formula, space group, case, method, result, experiment
MgZn3S4, Pmn21, -, HSE06@PBE, computed band gap 3.66 eV, "Zn0.75Mg0.25S (alloy, P63mc): band gap 3.95 eV (film, 300 K, optical transmission)"
Pt2Ni2GeSi3, Pm, "(010) biaxial strain, ε = -1.6%", PET-OMat-S (machine-learned potential), volume per atom 14.1 Å³/atom, -
KYS2, R-3m, at 1 GPa, DFT (PBEsol), computed band gap 2.19 eV, "KYS2 (R-3m): band gap 4.01 eV (doped, band edge in photoluminescence excitation)"
AlB3N4, Imm2, at 4.5 GPa, rev-vdW-DF2, computed band gap 1.81 eV, -
Ga2PAs, P3m1, +4.5% shear strain between [11-20] and [1-100], DFT (PBE), conduction-band effective mass 0.06 m_e, -
Li2TaNbO6, R3, at 4 GPa, DFT (PBEsol), computed smallest direct gap 3.612 eV, -
WHfS2Se2, Pm, same cell size and shape as WMoS2Se2, DFT-LDA, density of electronic states g(E) within roughly 0.4 eV on either side of the Fermi level 0.557 states/eV per atom, -
Fe3CoPdNi7, Pmm2, -, PET-OMat-S (machine-learned potential), lowest zone-center optical phonon frequency (negative if imaginary) 107.2 1/cm, -
CoAgCu2, R3m, -, DFT (PBE), net magnetization 0.44 Bohr magnetons per atom, -
Al2PAs, P3m1, -, GFN1-xTB (tight binding), volume per atom 21.5 Å³/atom, -
HfZr3O8, P-4m2, "(001) biaxial strain, ε = -1.5%", DFT (PBEsol), lattice parameter along the a axis 3.524 Å; unit-cell parameter c 10.40 Å; ρ 7.456 g/cc; ⟨d_NN⟩ 2.057 Å; distance from oxygen to the closest atom in its first coordination shell 2.049 Å; maximum first-shell O–neighbour separation r_max 2.061 Å, -
NaLiS2, P63/mmc, "(0001) biaxial strain, ε = +1.5%", DFT (PBEsol), lattice parameter along the a axis 4.195 Å; unit-cell parameter c 10.25 Å; ρ 1.999 g/cc; ⟨d_NN⟩ 2.437 Å; distance from lithium to the closest atom in its first coordination shell 2.646 Å; maximum first-shell Li–neighbour separation r_max 2.646 Å, -
ZrPtGe2, Pmn21, +3% [010]/[100] shear strain, DFT (PBE), density of electronic states g(E) within roughly 0.2 eV on either side of the Fermi level 0.409 states/eV per atom; energy relative to the unstrained structure 2.951 meV/atom; shearing stress 1.737 GPa, -
Al2PN, P-4m2, -, DFT (PBEsol), E_f -0.73 eV atom⁻¹, -
Ta2Si, I4/mcm, -, DFT (PBEsol), lattice parameter along the a axis 6.141 Å; unit-cell parameter c 5.038 Å; ρ 13.63 g/cc; ⟨d_NN⟩ 2.587 Å, "a = 6.157 Å (tetragonal), density 13.5 g/cm³ (C16)"
VZr2CN2, P3m1, same cell size and shape as HfZr2CN2, DFT (PBEsol), computed band gap 0.00 eV, -
TaSe2, -, "sheet, +2% uniaxial strain in its plane, at right angles to a shortest lattice vector", WC, computed band gap 0.00 eV, -
potassium metaarsenite, Pbcm, "(100) biaxial strain, ε = +1%", DFT (PBEsol), static dielectric constant κ 7.5, -
cubic SrTiO3, Pm-3m, -, PBE+U, computed band gap 2.20 eV, band gap 3.22 eV (ellipsometry)
Ga3AlN4, Cm, same cell size and shape as In3AlN4, optB88-vdW, directionally averaged hole effective mass (harmonic mean) 0.182 m_e, -
Zn2HfSnO6, R3, at 16 GPa, MACE-MPA-0+D3(BJ) (machine-learned potential), volume per atom 10.8 Å³/atom, -
calcium titanium trioxide, P4mm, -, DFT (PBEsol), volume per atom 11.7 Å³/atom, CaTiO3 (Pnma): volume 11.18 Å³/atom (diffraction)
SnGe3O8, C2, -, WC, computed smallest direct gap 2.793 eV, -
Sn2SiGeO8, Immm, "(001) biaxial strain, ε = -2.25%", rigid-ion Morse (force field), energy relative to the unstrained structure 23.49 meV/atom; average in-plane stress (tensile positive) -16.91 GPa, -